DFT results

PBEsol gives Ni2SnBi [P-3m1] (2 + 2 superlattice) a θ$_D$ from the mean sound velocity of 277.0 K.
PBE+D3(BJ) predicts that a sheet of SbGaSe2S (two layers, parallel, Se over Se) has a calculated smallest valence-to-conduction band gap at the same k-point of 0.994 eV.
PBE predicts that Sc2TaVAl2As2 [Pm] (2 + 2 superlattice) has a DOS within ~0.4 eV of E$_F$ of 0.478 states/eV per atom.
PBEsol gives A15 Nb3Sn [Pm-3n] a formation energy per atom of -0.23 eV/atom. Experiment gives NbSn0.3333 (alloy, Pm-3n) a formation enthalpy of -21.59 kJ/mol, or -0.1678 eV/atom (298 K, Knudsen effusion mass spectrometry at high temperature).